Computed values

r2SCAN run on TiPd2 in Fmmm, #69 finished: atomic volume = 15.2 Å³ per atom
r2SCAN+D4 run on SrLa2AlN in P4/mmm, #123 finished: atomic volume = 26.9 Å³ per atom
r2SCAN run on Be2SnSiAs4 in I-4, #82, +0.8% biaxial strain in the (110) plane finished: atomic volume = 20.8 Å³ per atom
PBEsol run on HfZr2Ti3N6 in C2/m, #12 (remark: doubtful: it relaxed to a cell whose proportions differ from the given one's by over 8%) finished: atomic volume = 10.5 Å³ per atom
rVV10 run on hexagonal GaTe in P63/mmc, -1.2% uniaxial strain along [1-100] finished: atomic volume = 31.5 Å³ per atom [experimental value: unstrained GaTe (C2/m): volume = 29.94 Å³/atom (diffraction)]
r2SCAN run on HfTiAu2 in P4mm, -2.25% biaxial strain in the (001) plane finished: atomic volume = 17.8 Å³ per atom
rVV10 run on Y2O2IBr in C2/m, #12 finished: atomic volume = 22.7 Å³ per atom
r2SCAN run on MgHfIrIn in F-43m finished: atomic volume = 17.7 Å³ per atom
B3LYP+SOC run on Ca2Ta2O7 in Fd-3m, -3% uniaxial strain along [111] finished: atomic volume = 13.0 Å³ per atom [experimental value: unstrained Ca2Ta2O7 (Fd-3m): volume = 12.67 Å³/atom (diffraction)]
rVV10 run on AuHSe in Aem2, #39 finished: atomic volume = 21.0 Å³ per atom
r2SCAN run on MgCdHg4Te6 in P3m1, #156, +0.5% biaxial strain in the (0001) plane finished: atomic volume = 35.4 Å³ per atom
LDA run on LiNaO in P4/nmm, #129 finished: atomic volume = 11.5 Å³ per atom
OFR2 run on HfZrCB in P4/mmm finished: atomic volume = 13.4 Å³ per atom
BEEF-vdW run on Ti2Co in I4/mcm, #140 finished: atomic volume = 14.9 Å³ per atom [experimental value: Ti2Co (Fd-3m): volume = 12.70 Å³/atom (diffraction)]
BEEF-vdW run on Au2CaSnS3Te in Cm, #8 finished: atomic volume = 28.5 Å³ per atom
LDA run on La3In2Ga in P-3m1, #164 finished: atomic volume = 27.8 Å³ per atom
r2SCAN+SOC run on HfNbSi2As2 in P4mm, #99 finished: atomic volume = 16.9 Å³ per atom
HSE12s run on PbCd3S2Te2 in P3m1, #156 finished: atomic volume = 32.1 Å³ per atom
PBEsol run on Cd4ZnSe5 in R-3m, #166 finished: atomic volume = 21.5 Å³ per atom
PBEsol run on PbSnO3 in R3m, #160 (remark: doubtful: two programs disagree under PBEsol) finished: atomic volume = 13.8 Å³ per atom [experimental value: PbSnO3 (Fd-3m): volume = 15.39 Å³/atom (diffraction)]
PBEsol run on LiCaP in P63/mmc, #194 finished: atomic volume = 18.7 Å³ per atom
HISS run on GeO2 in I41/amd, #141 finished: atomic volume = 10.1 Å³ per atom [experimental value: GeO2 (P42/mnm): volume = 9.26 Å³/atom (diffraction)]
WC run on PdSb2 in Pnnm, #58 finished: atomic volume = 23.9 Å³ per atom [experimental value: PdSb2 (Pa-3): volume = 22.45 Å³/atom (diffraction)]
PET-OMat-S (machine-learned potential) run on BaAgBr3 in C2/m, #12 finished: atomic volume = 35.5 Å³ per atom
r2SCAN run on RbIrF6 in R-3m finished: atomic volume = 16.3 Å³ per atom
PBEsol run on Al2NP in P3m1, #156 finished: atomic volume = 14.9 Å³ per atom
LDA run on Al3PAs2 in P3m1, at 3 GPa finished: atomic volume = 20.9 Å³ per atom
PBEsol run on PbSi7 in P3m1, #156 finished: atomic volume = 21.9 Å³ per atom
PET-OMat-S (machine-learned potential) run on Mo2Ru2CoIrSi6 in Fmm2 finished: atomic volume = 15.3 Å³ per atom
r2SCAN+rVV10 run on CoPdPt2Ni4Ge2Si2 in I4mm, #107 finished: atomic volume = 12.6 Å³ per atom
PBEsol run on K2Li2SeS in Imma, #74 finished: atomic volume = 22.4 Å³ per atom
PBEsol run on SrLaAuSTe2 in Cmcm finished: atomic volume = 27.9 Å³ per atom